DFT results

| Crystal | Symmetry | Functional | Remark | Result | measured |
|---|---|---|---|---|---|
| Ag3ZrTe4 (100) surface | P-43m, no. 215 | r²SCAN+rVV10 | - | work function Φ 5.10 eV | - |
| HfCuGe (210) surface | Pnma, no. 62 | the study of adsorption in HSE06 (starting from r²SCAN's structures) | - | DFT-HSE06 adsorption energy of atomic oxygen -1.002 eV | - |
| chalcopyrite BeSiN2 | I-42d | r2SCAN | - | atomic volume 8.3 Å^3/atom | BeSiN2 (Pna21): volume = 8.36 Å³/atom (diffraction) |
| Nd5GaBi3 (10-10) surface | P6_3/mcm, no. 193 | RPBE | on (10−10), next to Nd | RPBE energy barrier for CO2 dissociation from the molecularly adsorbed state 0.65 eV; RPBE energy of CO2 fragments coadsorbed on neighboring sites -1.74 eV; transition-state energy E_TS for dissociative adsorption of CO2 with the RPBE functional -0.51 eV | - |